Crystal  Symmetry  System  experiment  Theory  Result
AlCl3  R-3c  (01-12) surface  -  r2SCAN  surface energy γ 0.13 J m⁻²
scheelite-type RbTcO4  -  temperature: 900, bands: hse06, carriers: electrons, doping: 19  -  strained cells' stresses (r²SCAN)  P-wave modulus M as provided to AMSET 35 GPa
Li2CuSn  F-43m  -  -  r2SCAN  shear modulus G 38 GPa; E-modulus 93 GPa
Y6Al2CH  Fm-3m  (111) surface  -  r2SCAN  surface energy γ 0.96 J m⁻²
Be3SiAs2Se2  P-4m2  -  -  r2SCAN  κ_L along a at 300 K (BTE, r2SCAN) 90.18 W/(m K); BTE-calculated b-direction phonon thermal conductivity κ_ph at 300 K in r2SCAN 90.18 W/(m K); κ_L along c at 300 K (r2SCAN-BTE) 47.55 W/(m K); cutoff MFP giving half of the total lattice thermal conductivity at 300 K by the BTE with the r2SCAN meta-GGA 153.7 nm; mean κ_lat at 300 K with no phonon–isotope scattering (r2SCAN phonon BTE) 107.60 W/(m K); 4-phonon to total scattering rate ratio for heat-carrying modes (phonon BTE, r2SCAN, 300 K) 8.2 %
AgCuHgZnBr6  C2  -  -  r²SCANh  formation energy per atom -0.69 eV atom⁻¹
orthorhombic perovskite CaIrO3  -  -  bulk modulus = 198 GPa (single crystal, single-crystal compression to 8 GPa)  r2SCAN  bulk modulus B 194 GPa
Ca7Si16O39  P-3  -  -  an optimally tuned hybrid (PBE-based)  theoretical optimally tuned hybrid-functional separation between the lowest direct gap and the fundamental gap 0.00 eV; optimally tuned short-range exact-exchange fraction 33.4 %; position variance ⟨r²⟩ − ⟨r⟩² of the tuning Wannier function 0.97 Å²